Calculated properties

PtIr₃Ca₂Si₄ [#21] by DFT (LDA) => electronic DOS in a window of about ±0.4 eV centered on the Fermi energy 0.477 states/eV per atom
Al₆PtRh₅ [#12], germanium-on-aluminum substitution (next to 6 Al, 2 Pt and 6 Rh), 1 in 18 by r²SCAN+SOC => electronic DOS in a window of about ±0.4 eV centered on the Fermi energy 0.302 states/eV per atom
B20 nickel monosilicide by hybrid DFT (HSE06) => electronic DOS in a window of about ±0.4 eV centered on the Fermi energy 0.246 states/eV per atom
MgScAu2 [P63/mmc] by DFT-PBEsol => electronic DOS in a window of about ±0.4 eV centered on the Fermi energy 0.560 states/eV per atom
AlNi₄PdP [#123], platinum-on-palladium substitution, 1 in 4 by AM05 => electronic DOS in a window of about ±0.4 eV centered on the Fermi energy 0.312 states/eV per atom
In₇Pt₂Ca [#139], neutral indium vacancy defect (5-fold site), 30-atom cell by SOGGA => electronic DOS in a window of about ±0.4 eV centered on the Fermi energy 0.413 states/eV per atom
Sr2CuO3 [Immm] by DFT (r2SCAN) => electronic DOS in a window of about ±0.4 eV centered on the Fermi energy 0.121 states/eV per atom
SrLaRu2Ge2 [P4mm], neutral Ru vacancy, 24-atom cell by DFT (LDA) => electronic DOS in a window of about ±0.4 eV centered on the Fermi energy 0.701 states/eV per atom
PtNi [#10] by DFT (r2SCAN) => electronic DOS in a window of about ±0.4 eV centered on the Fermi energy 0.897 states/eV per atom, degree of spin polarisation around EF -49.46 %, maximum spin magnetic moment on a single atom 0.974 μB [lab value: Ni0.5Pt0.5 (alloy, Fm-3m): ordered moment 0.28 μB (for Ni, magnetic diffuse neutron scattering)]
ZnAg₂F₅ [#9] by DFT (r2SCAN) => electronic DOS in a window of about ±0.4 eV centered on the Fermi energy 0.437 states/eV per atom
Sn₂Rh [#140], arsenic-on-tin substitution, 25% As by LAK => electronic DOS in a window of about ±0.4 eV centered on the Fermi energy 0.435 states/eV per atom
RuIrSr₄O₈ [#65] by MS-B86bl => electronic DOS in a window of about ±0.4 eV centered on the Fermi energy 0.276 states/eV per atom, degree of spin polarisation around EF -29.95 %, maximum spin magnetic moment on a single atom 1.483 μB